HfMo3N4 (P2/m), -3% isotropic strain within the (001) plane by DFT (PBE) -> longest Mo–X distance (X = first-shell neighbor) 2.203 Å, perpendicular strain ε_⊥ along the (001) normal 1.503 %
YScAl2N4 (Pmm2), uniaxially strained by -4.5% along [100], zero transverse strain by DFT (PBEsol) -> m_e* 0.32 m_0
BTO (Amm2), -3% isotropic strain within the (001) plane by optB88-vdW -> energy difference ΔE with respect to the unstrained lattice 27.75 meV per atom, avg. in-plane stress (+ = tension) -11.46 GPa
BFN (P4/mmm), ferromagnetic order by DFT (PBE) -> formation enthalpy -2.53 eV atom⁻¹
CaCrB3O7 (Cmme) by DFT (r2SCAN) -> magnetic moment 0.25 μB per atom
NbMoS2Se2, nanosheet by DFT (LDA) -> workfunction 6.05 eV
Hf3ZrN2 (Amm2), +1.5% biaxial strain in the (100) plane, other dimensions held by DFT (PBE) (remark: doubtful) -> energy difference ΔE with respect to the unstrained lattice 9.444 meV per atom
chalcopyrite AGSe by DFT (r2SCAN) -> m_h* (harmonic average over directions) 0.223 m_0
BaHoFe2O5 (Pmma) by PBE+U -> formation enthalpy -2.60 eV atom⁻¹
CaMgCuO3 (Imm2) by RPBE+D3 (remark: doubtful: it includes the strain energy of another functional's geometry) -> formation enthalpy -1.83 eV atom⁻¹
MnSiO4 (Cmmm) by SevenNet-0 (machine-learned potential) -> V/N 8.9 Å³/atom
LaMnSn2 (Cmcm) by DFT (PBE) -> cell parameter a 4.724 Å, lattice parameter b 17.66 Å, c 9.740 Å
LuYO3 (P3m1), +1% isotropic strain within the (0001) plane by DFT (PBE) -> theoretical E_g^dir 4.063 eV
zinc blende silicon carbide by MACE-MPA-0 (machine-learned potential) -> Hill shear modulus 159.0 GPa, aggregate Young's modulus Y (VRH) 383.5 GPa, C11 341.4 GPa, C12 155.3 GPa, C44 227.6 GPa, ν_H 0.206 [measured: shear modulus = 168 GPa (β, single crystal, unrelaxed, resolved on {111}<110> slip system, from measured elastic constants), Young's modulus = 450 GPa (polycrystal, CVD, average of commercial grades), C11 = 390 GPa (cubic), C12 = 142 GPa (zinc blende (3C, beta), quoted earlier experiment), C44 = 256 GPa (zinc blende (3C, beta), quoted earlier experiment), Poisson's ratio = 0.17 (3C, 298 K, isotropic aggregate average from single-crystal elastic constants)]
Mg2Ag3In3 (P-6m2) by PET-OMat-S (machine-learned potential) -> V/N 21.0 Å³/atom
lautite (CuAsS), biaxially strained by +1% in the (010) plane, cell otherwise fixed by DFT (PBE) -> density of states N(E) averaged over approximately E_F ± 0.4 eV 0.102 states/eV per atom, energy difference ΔE with respect to the unstrained lattice 1.780 meV per atom, avg. in-plane stress (+ = tension) 1.527 GPa
K2PtC2 (P-3m1), sheared by +3.6% between the [11-20] and [1-100] axes by DFT (PBE) (remark: doubtful) -> orientationally averaged electronic relative permittivity ε_r,∞ 8.486, long-wavelength index of refraction (isotropic average) 2.913
tetragonal La2CoO4 (I4/mmm) by DFT (PBE) -> cell parameter a 3.823 Å, c 12.84 Å, mass density 7.096 g/cc, avg. NN distance r_NN 2.150 Å, shortest bond length from La to its first coordination sphere 2.351 Å, longest La–X distance (X = first-shell neighbor) 2.757 Å
Ba2CaHf3O9 (Amm2) by DFT (PBE) -> theoretical E_g^dir 3.902 eV
TiSn3S8 (R-3m) by DFT (r2SCAN) -> V/N 22.9 Å³/atom
rutile GeO2 (P42/mnm) by DFT (PBE) -> formation enthalpy -1.59 eV atom⁻¹ [measured: formation enthalpy = -580.1 kJ/mol (298.15 K)]
LaAgPbSb (P4/nmm) by PET-OMAD-S (machine-learned potential) -> formation enthalpy -0.52 eV atom⁻¹
t-hafnia by PET-OMat-S+D3(BJ) (machine-learned potential) -> V/N 11.0 Å³/atom [measured: HfO2 (P21/c): volume = 11.53 Å³/atom (diffraction)]
CSi3 (P3m1) by DFT (PBE) -> lowest optical phonon frequency at Γ (imaginary shown as negative) 135.0 cm^-1
InGaAl2N4 (P1) by DFT (r2SCAN) -> theoretical band-gap energy 2.11 eV
ordered W0.5Mo0.5N (P3m1), sheared by +3% between the [1-100] and [11-20] axes by DFT (PBEsol) -> density of states N(E) averaged over approximately E_F ± 0.4 eV 0.384 states/eV per atom, energy difference ΔE with respect to the unstrained lattice 5.910 meV per atom, shearing stress 6.321 GPa
LaFeSi (P4/nmm), -1% uniaxial deformation along [110] by DFT (PBEsol) (remark: without LO-TO splitting) -> highest optical phonon frequency at Γ 397 cm^-1
Gd5NiBi3 (P63/mcm) by PBE+U -> V/N 27.9 Å³/atom
MnNiCl4, nanosheet, at the lattice parameters of CdNiCl4 by DFT (PBE) -> largest local spin magnetic moment μ_spin 4.805 μB
ordered ReS1.5Te0.5 (P3m1), at the lattice parameters of W2S3Te by DFT (LDA) -> density of states N(E) averaged over approximately E_F ± 0.2 eV 0.792 states/eV per atom, largest local spin magnetic moment μ_spin 0.000 μB
ordered In0.5Al0.5As0.25Sb0.75 (Pmm2) by DFT (PBEsol) -> lowest optical phonon frequency at Γ (imaginary shown as negative) 37.14 cm^-1
RbMgInP2 (P-4m2) by DFT (PBE) -> m_h* (harmonic average over directions) 0.795 m_0